DFT results

GGA-PBEsol predicts that RuCo3Si4 [R3, No. 146] has a cell length a of 6.320 Å, a cell parameter along the c axis of 7.798 Å, a ρ_calc of 7.207 g/cm³ and an average nearest-neighbour interatomic distance of 2.307 Å. PBE+D3(BJ) predicts that BiTaS2Se2 [P3m1, No. 156] (P = 4.5 GPa) has a cell length a of 3.422 Å, a cell parameter along the c axis of 12.10 Å, a ρ_calc of 8.282 g/cm³, an average nearest-neighbour interatomic distance of 2.636 Å, a minimum first-shell distance around Se of 2.603 Å and a maximum distance from Se to its first-shell neighbors of 2.948 Å. GGA-PBEsol predicts that a sheet of WVSe2Te2 has a cell length a of 3.237 Å, a length of lattice vector b of 6.097 Å, an average nearest-neighbour interatomic distance of 2.572 Å, a thickness excluding van der Waals radii of 3.914 Å, a minimum first-shell distance around W of 2.494 Å and a maximum distance from W to its first-shell neighbors of 2.786 Å. r²SCAN predicts that Cd2ZnSe3 [I-4m2, No. 119] has a cell length a of 4.209 Å, a cell parameter along the c axis of 18.10 Å, a ρ_calc of 5.459 g/cm³, an average nearest-neighbour interatomic distance of 2.564 Å, a minimum first-shell distance around Se of 2.484 Å and a maximum distance from Se to its first-shell neighbors of 2.647 Å. PBE+D3(BJ) gives Hf3ReS4Se4 [P3m1, No. 156] (P = 4 GPa) a cell length a of 3.449 Å, a cell parameter along the c axis of 23.33 Å, a ρ_calc of 8.055 g/cm³ and an average nearest-neighbour interatomic distance of 2.542 Å. GGA-PBEsol predicts that HfCrNbN3 [Imm2, No. 44] (P = 16 GPa) has a cell length a of 3.016 Å, a length of lattice vector b of 4.290 Å, a cell parameter along the c axis of 9.002 Å, a ρ_calc of 10.42 g/cm³ and an average nearest-neighbour interatomic distance of 2.083 Å. GGA-PBE predicts that NaMnF4 [P2_1/c, No. 14] (biaxially strained by +1% in the (001) plane) has a cell length a of 5.880 Å, a length of lattice vector b of 5.048 Å, a cell parameter along the c axis of 5.862 Å, a ρ_calc of 3.104 g/cm³, an average nearest-neighbour interatomic distance of 1.941 Å and a minimum first-shell distance around Mn of 1.848 Å. In the lab, NaMnF4 (P21/c) shows a = 5.736, b = 4.892, c = 5.748 Å (single crystal, single-crystal X-ray diffraction, on the paper's own axes). GGA-PBE gives Sn3SiC4 [P-43m, No. 215] (atomic ordering with P-42m symmetry) a cell length a of 4.902 Å, a ρ_calc of 6.095 g/cm³ and an average nearest-neighbour interatomic distance of 2.034 Å. GGA-PBE predicts that Sr3TiRu2O9 [Cmmm, No. 65] (+0.75% axial strain in the [100] direction) has a cell length a of 5.627 Å, a length of lattice vector b of 16.72 Å, a cell parameter along the c axis of 3.957 Å, a ρ_calc of 5.859 g/cm³, an average nearest-neighbour interatomic distance of 2.130 Å and a minimum first-shell distance around Ru of 1.979 Å. GGA-PBE gives L10 NiAu (↑↓↑↓ spin stacking of (001) planes) (remark: doubtful) a cell length a of 3.062 Å and a cell parameter along the c axis of 3.059 Å. GGA-PBE gives Os2CdZn4Ga [R-3m] a cell length a of 4.382 Å, a cell parameter along the c axis of 21.56 Å, a ρ_calc of 11.45 g/cm³ and an average nearest-neighbour interatomic distance of 2.649 Å. GGA-PBE predicts that SmCo2Si [Pnma] has a cell length a of 7.126 Å, a length of lattice vector b of 6.305 Å and a cell parameter along the c axis of 5.541 Å. GGA-PBE gives an ultrathin sheet of HfPtS2Te2 (-0.75% uniaxial strain along the shortest lattice vector) a cell length a of 3.696 Å, a length of lattice vector b of 6.278 Å, an average nearest-neighbour interatomic distance of 2.567 Å, a thickness excluding van der Waals radii of 3.794 Å, a minimum first-shell distance around Hf of 2.546 Å and a maximum distance from Hf to its first-shell neighbors of 2.546 Å. r²SCAN gives W4HfSi7 [Amm2] (at 4 GPa) a cell length a of 9.127 Å, a length of lattice vector b of 4.578 Å, a cell parameter along the c axis of 8.080 Å, a ρ_calc of 10.92 g/cm³, an average nearest-neighbour interatomic distance of 2.582 Å and a mean distance d_avg of the 10 nearest atoms from the Hf site of 2.700 Å. GGA-PBEsol predicts that SnSi6C3 [Cm, No. 8] (P = 9 GPa) has a cell length a of 12.42 Å, a length of lattice vector b of 2.789 Å, a cell parameter along the c axis of 8.892 Å, a ρ_calc of 4.172 g/cm³, an average nearest-neighbour interatomic distance of 1.897 Å and a minimum first-shell distance around C of 1.625 Å. r²SCAN predicts that AlB2N3 [Cmc2_1, No. 36] (P = 8 GPa) has a cell length a of 2.699 Å, a length of lattice vector b of 14.53 Å, a cell parameter along the c axis of 4.313 Å, a ρ_calc of 3.560 g/cm³, an average nearest-neighbour interatomic distance of 1.598 Å and a minimum first-shell distance around Al of 1.801 Å.